Calculated properties

Q: What does hybrid DFT (HSE06) give for ordered Mg<sub>0.4</sub>Hg<sub>0.4</sub>Zn<sub>0.2</sub>S (space group R3m)?
A: The formation energy is -0.9 eV per atom.

Q: What does HSE06+D3 give for gamma-InSe (space group R3m) (+2.4% biaxial strain in the (10-10) plane)?
A: The theoretical smallest direct gap is 1.234 eV, the energy relative to the unstrained cell is 4.451 meV/atom and the mean in-plane stress, positive in tension is 0.949 GPa.
Experiment gives unstrained InSe (rhombohedral, R3m) a smallest direct gap of 1.35 eV.

Task: estimate the PBE0-1/3 result for Ag<sub>2</sub>GeS<sub>2</sub>Te (space group Imm2) (+4.5% shear strain between [001] and [100]).
Answer: theoretical band gap 2.3 eV

Task: estimate the rVV10 result for RhTeBr (space group R3m).
Answer: lattice constant a 3.811 Å, lattice constant c 18.64 Å, density 6.595 g/cm³ and mean distance to the nearest neighbour 2.651 Å

Task: estimate the DFT (PBEsol) result for NiAs-type PdTe.
Answer: density of states within about 0.2 eV of the Fermi level 0.494 states/eV per atom, mean Fermi velocity 6.050 10⁵ m/s, shear modulus (Hill average) 23.81 GPa, Young's modulus (Hill average) 66.90 GPa, elastic constant C11 152.5 GPa and elastic constant C12 115.2 GPa

Q: What does hybrid DFT (HSE06) give for ordered ZnSe<sub>0.25</sub>S<sub>0.25</sub>Te<sub>0.5</sub> (space group Ama2)?
A: The theoretical band gap is 1.9 eV.

Q: What does DFT (PBEsol) give for VAu<sub>2</sub> (space group Cmcm) (-3% uniaxial strain along [100])?
A: The net magnetic moment is 0.0 μB per atom.

Task: estimate the hybrid DFT (HSE06) result for Pd<sub>7</sub>AuAl<sub>8</sub> (space group Cm) (remark: doubtful: it includes the strain energy of another functional's geometry).
Answer: formation energy -0.8 eV per atom

Task: estimate the mBEEF result for Eu2O2Se (space group P-3m1).
Answer: density of states within about 0.2 eV of the Fermi level 0.958 states/eV per atom, spin polarisation near the Fermi level 97.88 % and largest spin moment on one atom 6.227 μB

Q: What does mBJ give for Cu<sub>2</sub>ZnSiS<sub>4</sub> (space group Pmn2<sub>1</sub>) (+1.5% uniaxial strain along [001])?
A: The median energy of the optical transitions is 6.816 eV.

Q: What does HISS give for cubic BaZrO<sub>3</sub> (-3% biaxial strain in the (110) plane, other dimensions held)?
A: The mean electron effective mass is 0.46 electron masses.

Task: estimate the hybrid DFT (HSE06) result for PtNiAl<sub>2</sub> (space group Fm-3m).
Answer: density of states within about 0.2 eV of the Fermi level 0.268 states/eV per atom and mean Fermi velocity 11.27 10⁵ m/s

Task: estimate the PET-MAD-S 1.6 (machine-learned potential) result for AgIn<sub>3</sub>As<sub>2</sub>S<sub>2</sub> (space group P-4m2).
Answer: elastic constant C44 17.34 GPa, Poisson's ratio (Hill average) 0.365, longitudinal speed of sound in a polycrystal 3.812 km/s, transverse speed of sound in a polycrystal 1.756 km/s and elastic Debye temperature 197.6 K

Task: estimate the hybrid DFT (HSE06) result for CoNi<sub>4</sub>Au<sub>3</sub> (space group Cmmm) (remark: doubtful: the cell isn't fully relaxed).
Answer: volume 14 Å³ per atom

Task: estimate the SCAN result for δ-WN (remark: doubtful: it includes the strain energy of another functional's geometry).
Answer: energy relative to the Pnma structure 107.8 meV/atom

Task: estimate the PET-OMat-S (machine-learned potential) result for Fe<sub>4</sub>Al (space group I4/m).
Answer: volume 12 Å³ per atom

Task: estimate the r2SCAN+rVV10 result for LaNiO<sub>6</sub>I (space group P312).
Answer: largest spin moment on one atom 1.673 μB

Q: What does DFT (LDA) give for PtNb2Se6 (space group C2/m)?
A: The theoretical band gap is 0.0 eV.

Task: estimate the PBEsol+DMFT result for CoSnO<sub>3</sub> (space group R-3) (-3% uniaxial strain along [0001], other dimensions held).
Answer: largest lasting moment of a d shell in the paramagnet 2.880 μB and largest instantaneous moment of a d shell 2.902 μB

Q: What does DFT (PBEsol) give for Cu2MnHfS4 (space group I-42m) (+2% biaxial strain in the (010) plane, other dimensions held) (remark: doubtful)?
A: The hole mass (harmonic mean over directions) is 1.195 m_e.

Task: estimate the HLE17 result for cubic perovskite SrFeO<sub>3</sub>.
Answer: theoretical band gap 0.0 eV
As measured, SrFeO3 (Pm-3m) has a band gap of 0.0 eV (film, ellipsometry).

Task: estimate the DFT (PBEsol) result for NbCoSi (space group F-43m).
Answer: mean electron effective mass 0.21 electron masses

Task: estimate the hybrid DFT (HSE06) result for MnGeSe<sub>4</sub> (space group C2/m).
Answer: theoretical band gap 0.0 eV

Task: estimate the vdW-DF2 result for Hf<sub>2</sub>TiIrO<sub>8</sub> (space group C2/m) (remark: doubtful: it includes the strain energy of another functional's geometry).
Answer: formation energy -3.0 eV per atom